Computed values

CdMnCr4Se8 [F-43m], on the lattice of MgMnCr4Se8 by mBEEF → magnetization M 1.21 μB per atom
scheelite-type calcium molybdate, +0.5% biaxial strain in the (110) plane by vdW-DF-cx → calculated lowest direct band-gap energy E$_{dir}$ 3.577 eV [lab value: unstrained CaMoO4 (tetragonal scheelite, I41/a): band gap = 3.79 eV (powder, UV-vis diffuse reflectance)]
NaLiCu$_{2}$S$_{2}$ [Imm2] by PET-OMat-S+D3(BJ) (machine-learned potential) → shear sound speed (polycrystalline) 2.789 km s⁻¹, Θ$_{D}$ (elastic) 373.2 K
Po$_{3}$Se$_{2}$S$_{4}$ [P1] by SCAN (remark: doubtful: it includes the strain energy of another functional's geometry) → ΔE$_{mix}$ vs. C2/m PoSe$_{2}$ and C2/m PoS$_{2}$ 4.519 meV atom⁻¹
LuGaSe$_{2}$ [R-3m] by SCAN (remark: doubtful: it includes the strain energy of another functional's geometry) → ΔE$_{f}$ -1.29 eV/atom
RuRh3 [P-6m2] by PBEsol+DMFT → largest lasting magnetic moment of any d shell in the paramagnetic regime 0.149 Bohr magnetons, maximum short-time (τ = 0) d-shell moment 1.609 Bohr magnetons, mass enhancement m*/m 1.215
LiZn2GaS4 [I-42m], at 5 GPa by HSE06 → calculated lowest direct band-gap energy E$_{dir}$ 4.032 eV
Sr$_{2}$CuAgF$_{8}$ [Fmmm] by LDA → calculated bandgap energy 0.00 eV
barium metatantalate [C2/m] by PBEsol → average electron effective mass 1.05 m0
BaPdO$_{3}$ [P6$_{3}$mc] by LDA → orientationally averaged electronic relative permittivity ε$_{r}$,∞ 5.676, static refractive index n(0) averaged over directions 2.382
CdCu2Zn4 [I4/mmm] by SCAN → D(E) averaged from about 0.2 eV below to about 0.2 eV above E$_{F}$ 0.279 states/eV per atom
IrPt2 [I4/mmm] by r2SCAN → ρ(300 K) 14.0 μΩ cm
RbTlS [P3m1] by r2SCAN → calculated lowest direct band-gap energy E$_{dir}$ 1.905 eV
GeTe2 [P21/c], at 1.5 GPa by rVV10 → lowest optical phonon frequency at Γ (imaginary shown as negative) 20.83 cm-1
L12 TaCo$_{3}$ by PBEsol (remark: without LO-TO splitting) → maximum zone-center phonon frequency (no LO-TO splitting) 267 cm-1
Sc$_{2}$Ag$_{4}$Cu$_{2}$B [I4/mmm] by SevenNet-0 (machine-learned potential) → ΔE$_{f}$ -0.08 eV/atom
Ti$_{3}$S$_{3}$Se$_{2}$Te [R3], at 1 GPa by PBEsol → D(E) averaged from about 0.2 eV below to about 0.2 eV above E$_{F}$ 0.330 states/eV per atom
LaIr$_{5}$Al$_{2}$ [I4/mmm] by r2SCAN (remark: without LO-TO splitting) → maximum zone-center phonon frequency (no LO-TO splitting) 366 cm-1
Ba$_{2}$ZnSeO$_{6}$ [Fm-3m], +1.2% biaxial strain in the (001) plane by r2SCAN → lowest optical phonon frequency at Γ (imaginary shown as negative) 96.23 cm-1
ZrCrAu$_{8}$ [P4/m] by PBEsol → average volume per atom 17.0 A^3/atom
BaAu$_{2}$ZnGa [I-4m2] by TM → average volume per atom 22.3 A^3/atom
Ba$_{2}$Ag$_{8}$ZnHg [P-6m2] by PET-MAD-S 1.6 (machine-learned potential) → incompressibility 56 GPa
PbCO$_{2}$Cl [C2/m] by vdW-DF-C09 → average volume per atom 16.1 A^3/atom
Li$_{2}$BaSrAs$_{2}$ [P-3m1] by SevenNet-l3i5 (machine-learned potential) → lowest optical phonon frequency at Γ (imaginary shown as negative) 60.75 cm-1
SnSiGe$_{2}$S$_{4}$Se$_{4}$ [C2/m] by LDA (remark: doubtful: it includes the strain energy of another functional's geometry) → ΔE$_{f}$ -0.31 eV/atom
PtPdAgSb [F-43m] by PBEsol → D(E) averaged from about 0.2 eV below to about 0.2 eV above E$_{F}$ 0.398 states/eV per atom, mean carrier speed at the Fermi energy 7.268 10⁵ m/s, Hill-averaged shear modulus G$_{H}$ 20.64 GPa, Young's modulus E in the Hill approximation 59.36 GPa, C11 165.6 GPa, C12 157.5 GPa
Mg$_{2}$SSe [I-42d] by PET-OMat-S (machine-learned potential) → mean phonon thermal conductivity κ$_{ph}$ at a temperature of 300 K 11.00 W/(m K), κ$_{ph}$(300 K) perpendicular to the c axis 11.11 W/(m K), c-axis component of the lattice thermal conductivity tensor at 300 K 10.79 W/(m K), average lattice thermal conductivity of the isotopically pure crystal at 300 K 11.46 W/(m K)
nickel monoaluminide [P2$_{1}$3] by r2SCAN → total EPC strength λ 0.162, electronic mean free path at T = 300 K 13.32 nm
Ga$_{5}$PAs$_{4}$ [I-4] by PBEsol → incompressibility 72 GPa
Si$_{3}$C [Imm2], on the lattice of Ge3C by PET-OMat-S (machine-learned potential) → lowest optical phonon frequency at Γ (imaginary shown as negative) 119.0 cm-1
MnW$_{2}$Co$_{3}$Pt$_{3}$Ni$_{3}$ [P-1] by HSE06 → calculated bandgap energy 0.00 eV
Y4P3Se [I4/mmm] by vdW-DF → D(E) averaged from about 0.2 eV below to about 0.2 eV above E$_{F}$ 0.218 states/eV per atom